At the rev-vdW-DF2 level, ordered Mg0.25Zn0.75O [I4/mmm, tetragonal] shows a theoretical bandgap of 1.36 eV. Measurements on Mg0.25Zn0.75O (alloy, wurtzite, P63mc) find a band gap of 3.8 eV (film, 300 K, optical absorption).

According to AM05, KGaTe2 [I-42d, tetragonal] (remark: without LO-TO splitting) has a highest phonon wavenumber at q = 0 (without LO–TO splitting) of 205 cm-1.

At the SevenNet-l3i5 (machine-learned potential) level, ZrPtZnIn [F-43m, cubic] shows a formation enthalpy of -0.54 eV atom⁻¹.

According to PBEsol, CsRbV2N4 [F-43m, cubic] (-1% uniaxial strain along [110]) has a lowest ω_opt(Γ) (< 0 if imaginary) of -46.93 cm-1.

According to MS0, eta-AuSn4 [Ccce] (+1.6% uniaxial strain along [001]) has a theoretical bandgap of 0.00 eV.

At the PBEsol+D3 level, Sr2CaSbBr2Cl [P4/mmm, tetragonal] shows an elastic constant C33 of 89.82 GPa, an elastic constant C44 of 11.55 GPa, a highest phonon frequency at q = 0 for the cell used in the calculation of 204.6 cm-1, a Poisson's ratio ν_H in the Hill approximation of 0.251, an aggregate compressional wave velocity V_P of 3.925 km s⁻¹ and a polycrystalline transverse sound velocity of 2.264 km s⁻¹.

At the PBEsol level, gamma-molybdenum monocarbide [P-6m2, hexagonal] (+2% biaxial strain in the (0001) plane) shows a cell volume per atom of 10.5 Å³/atom.

According to PBEsol, In2Al3PAs4 [I-4m2] (at 4 GPa) (remark: doubtful) has a low-frequency dielectric constant of 12.6.

According to PBEsol, D019 Fe3Sn (-0.5% uniaxial strain along [1-100]) has a lowest ω_opt(Γ) (< 0 if imaginary) of 109.2 cm-1.

According to vdW-DF2, Rb2PdF6 [P-3m1, trigonal] (remark: doubtful) has an average electron effective mass of 3.96 m0.

At the r²SCAN level, Mg2PtCu [I4/mmm, tetragonal] (on the lattice of Mg2PtPd) shows a resistivity–mean free path product in the basal plane of 9.199 10⁻¹⁶ Ω m² and a (ρλ)_c of 8.859 10⁻¹⁶ Ω m².

According to r²SCAN, Cs3Na3H4F2 [Amm2, orthorhombic] has a formation enthalpy of -1.01 eV atom⁻¹.

According to SevenNet-0 (machine-learned potential), ZrZnPb2 [P4/mmm, tetragonal] (at 1.5 GPa) has a cell volume per atom of 23.4 Å³/atom.

According to PBEsol, SrAgAsO4 [Cmcm, orthorhombic] has an average electron effective mass of 0.36 m0.

At the PBEsol level, ordered AlP0.8Sb0.2 [I-4m2, tetragonal] (remark: doubtful) shows a low-frequency dielectric constant of 11.3.

According to r2SCAN+D3(BJ), PdSe2I6 [P-1, triclinic] (at 4 GPa) has a lattice parameter along the a axis of 4.222 Å, a cell parameter along the b axis of 7.309 Å, a unit cell dimension c of 10.10 Å, a density ρ of 6.164 g/cm^3, a ⟨d_NN⟩ of 2.552 Å and a mean distance between the I site and its first-shell neighbors of 2.607 Å.